Simulation summary

formula; symmetry; system; functional; remark; result; lab value
In₂AlSb₃; #119; -; PET-OMAD-S (machine-learned potential); -; formation energy -0.08 eV/atom; -
WC-type HfS; -; -; DFT-r2SCAN; -; density of states within about 0.2 eV of the Fermi level 0.065 states/eV per atom; -
MgSrAu₂Zn₂; #164; -; SCAN+rVV10; -; density of states within about 0.2 eV of the Fermi level 0.385 states/eV per atom; -
VCoSi; #186; -; DFT-HSE06; -; volume 11.9 Å³/atom; VCoSi (Pnma): volume = 12.23 Å³/atom (293 K, diffraction)
TiSi₃C₄; #38; -; PET-OMat-S (machine-learned potential); without LO-TO splitting; highest zone-center phonon frequency 791 cm-1; -
Rb2MnI4; I4/mmm; -; rMS-RPBEl; -; net magnetic moment 0.00 μB/atom; -
Cd₂HgZn₃S₆; #156; -2% isotropic strain within the (101̄0) plane; DFT-PBEsol; -; lowest optical phonon at the zone centre (negative if imaginary) 21.32 cm⁻¹; -
ordered Hf₀.₂₅Ti₀.₇₅N; #47; -; DFT-PBEsol; -; formation energy -1.89 eV/atom; -